PBE predicts that Ag_Ni (site 2 of 2) in Al4 Ni3 Pt1 (space group P4/mmm) (16.7% Ag substitution) has a unit cell dimension a of 5.904 Å, a cell parameter along the c axis of 3.069 Å, an average nearest-neighbor distance at the 8-coordinate dopant site of 2.609 Å and a relative change in volume per atom of 4.460 %.

PBE predicts that Hf_Ta in lutetium tantalate (LuTaO₄) (space group P2/c) (1/4 substitution) has a unit cell dimension a of 5.034 Å, a lattice parameter b of 5.767 Å, a cell parameter along the c axis of 5.283 Å, an average nearest-neighbor distance at the 6-coordinate dopant site of 2.097 Å and a relative change in volume per atom of 1.482 %.

Experiment gives K2PtCl6 (Fm-3m) a = 9.745 Å and a density of 3.474 g/cm³. PBEsol gives antifluorite potassium hexachloroplatinate a unit cell dimension a of 9.711 Å, a crystallographic density Dx of 3.524 g/cm^3, a mean nearest-neighbour distance of 2.564 Å and a mean K–neighbor distance (12 nearest neighbors) of 3.435 Å.

PBE+D3(BJ) predicts that P substituting for Se (next to 2 Ti and 1 Zr) in ZrTiSe2Te2 (space group Pm) (1 in 8) has a unit cell dimension a of 6.212 Å, a lattice parameter b of 3.680 Å, a cell parameter along the c axis of 6.372 Å, an average nearest-neighbor distance at the 3-coordinate dopant site of 2.447 Å and a relative change in volume per atom of -1.033 %.

PBEsol predicts that Br1 Cl1 Cu2 (space group Pmc2₁) has a unit cell dimension a of 3.836 Å, a lattice parameter b of 6.615 Å, a cell parameter along the c axis of 6.347 Å, a crystallographic density Dx of 5.000 g/cm^3, a mean nearest-neighbour distance of 2.315 Å and a shortest interatomic distance of 2.275 Å.

r²SCAN+D3(BJ) gives MoReS3Se (space group Pm) a unit cell dimension a of 5.530 Å, a lattice parameter b of 3.183 Å, a cell parameter along the c axis of 6.519 Å, a crystallographic density Dx of 6.912 g/cm^3, a mean nearest-neighbour distance of 2.399 Å and an angle between the a and c axes of the conventional cell of 106.8 °.

PBE gives Nd1 Y1 (space group R3̄m) (remark: not the ground state) a unit cell dimension a of 3.614 Å, a cell parameter along the c axis of 17.83 Å, a crystallographic density Dx of 5.761 g/cm^3, a mean nearest-neighbour distance of 3.614 Å and a shortest interatomic distance of 3.614 Å.

PBEsol predicts that Cl_Se in Mn2 S1 Se1 (space group R3̄m) (1/7 substitution) has a unit cell dimension a of 3.637 Å, a cell parameter along the c axis of 17.74 Å, an average nearest-neighbor distance at the 6-coordinate dopant site of 2.803 Å and a relative change in volume per atom of -0.839 %.

PBEsol gives Y2TaNbO8 (space group P1) a unit cell dimension a of 5.146 Å, a lattice parameter b of 5.178 Å and a cell parameter along the c axis of 5.334 Å.

PBE+D3(BJ) gives Pb_Bi in Bi1 Se4 Ta1 (space group P6̄m2) (-1.5% (0001) epitaxial strain, dopant fraction 1/4) a unit cell dimension a of 3.503 Å, a cell parameter along the c axis of 13.37 Å, an average nearest-neighbor distance at the 6-coordinate dopant site of 2.913 Å and a relative change in volume per atom of 0.600 %.

PBEsol gives Zn substituting for Ga in a sheet of InGaTe2 (1 in 9) a unit cell dimension a of 4.183 Å, a z_max − z_min of the atomic positions of 5.307 Å, an average nearest-neighbor distance at the 4-coordinate dopant site of 2.637 Å and a change in the in-plane area per atom of 0.845 %.

In experiments on TiSi2 (Fddd), a = 4.8, b = 8.268, c = 8.552 Å (diffraction, on the paper's own axes). PBE gives C54 titanium disilicide (space group Fddd) a unit cell dimension a of 4.804 Å, a lattice parameter b of 8.261 Å and a cell parameter along the c axis of 8.563 Å.

PBE gives Hf1 N1 Ti1 (space group Cmmm) a unit cell dimension a of 7.036 Å, a lattice parameter b of 7.544 Å and a cell parameter along the c axis of 3.152 Å.

PBEsol gives a thin (100)-oriented layer of hafnium oxide (HfO₂) (approximately 7 Å thick) a unit cell dimension a of 3.552 Å, a lattice parameter b of 5.131 Å, a mean nearest-neighbour distance of 2.009 Å and a z_max − z_min of the atomic positions of 5.670 Å.

r2SCAN gives Ga1 N4 Sc3 (space group R3̄m) a unit cell dimension a of 3.148 Å and a cell parameter along the c axis of 30.40 Å.

When Co3 Si1 (P63/mmc) is measured, a = 4.98, c = 4.07 Å (powder). PBEsol predicts that Co3 Si1 (space group P6₃/mmc) has a unit cell dimension a of 4.890 Å and a cell parameter along the c axis of 3.903 Å.

When NbP (I41md) is measured, a = 3.325, c = 11.38 Å (NbP type, room-temperature phase) and the density is 6.5 g/cm³ (tetragonal, 298 K). PBE gives niobium phosphide (NbP) (space group I4₁md) a unit cell dimension a of 3.343 Å, a cell parameter along the c axis of 11.43 Å, a crystallographic density Dx of 6.441 g/cm^3, a mean nearest-neighbour distance of 2.540 Å and a mean P–neighbor distance (6 nearest neighbors) of 2.544 Å.

PBEsol predicts that C5 Mo6 (space group C2/m) has a unit cell dimension a of 5.304 Å, a lattice parameter b of 9.221 Å, a cell parameter along the c axis of 5.274 Å, a crystallographic density Dx of 8.691 g/cm^3, a mean nearest-neighbour distance of 2.074 Å and an angle between the a and c axes of the conventional cell of 109.7 °.

r2SCAN predicts that Sb_Si (site 2 of 2) in O8 Sc1 Si2 Ta1 (space group I4̄m2) (1/6 substitution) has a unit cell dimension a of 6.523 Å, a cell parameter along the c axis of 6.109 Å, an average nearest-neighbor distance at the 4-coordinate dopant site of 1.922 Å and a relative change in volume per atom of 4.155 %.

In the lab, Co (Fm-3m) shows a = 3.55 Å (β, fcc) and a density of 8.8 g/cm³ (fcc, 298 K). PBEsol predicts that Co (space group Fm-3m) has a unit cell dimension a of 3.475 Å, a crystallographic density Dx of 9.325 g/cm^3, a mean nearest-neighbour distance of 2.458 Å and a shortest interatomic distance of 2.458 Å.

PBE gives Fe_Al (site 2 of 2) in Al4 Li9 (space group P1̄) (1/8 substitution) a unit cell dimension a of 4.470 Å, a lattice parameter b of 5.312 Å, a cell parameter along the c axis of 9.604 Å, an average nearest-neighbor distance at the 14-coordinate dopant site of 2.921 Å and a relative change in volume per atom of -0.780 %.

In experiments on Ge3N4 (P63/m), a = 8.032, c = 3.078 Å (β). PBEsol gives phenacite-type germanium nitride a unit cell dimension a of 8.094 Å and a cell parameter along the c axis of 3.098 Å.

As measured, ScN (Fm-3m) has a = 4.496 Å (NaCl type, 298 K) and a density of 4.21 g/cm³ (cubic, theoretical (fully dense) density). PBEsol gives rock-salt ScN (space group Fm-3m) a unit cell dimension a of 4.473 Å, a crystallographic density Dx of 4.377 g/cm^3, a mean nearest-neighbour distance of 2.236 Å and a shortest interatomic distance of 2.236 Å.

PBE predicts that Hg_In (site 1 of 4) in Al4 As3 In4 Sb5 (space group P3m1) (25% Hg substitution) has a unit cell dimension a of 4.368 Å, a cell parameter along the c axis of 29.52 Å, an average nearest-neighbor distance at the 4-coordinate dopant site of 2.715 Å and a relative change in volume per atom of -0.647 %.